Simulation summary

With PBE0@PBE, we obtain for Zn$_2$MgO$_3$ (C2, #5) a calculated smallest direct gap of 3.971 eV. Measurements on Zn2MgO3 (alloy, P63mc) find a band gap of 3.99 eV (film, optical transmission).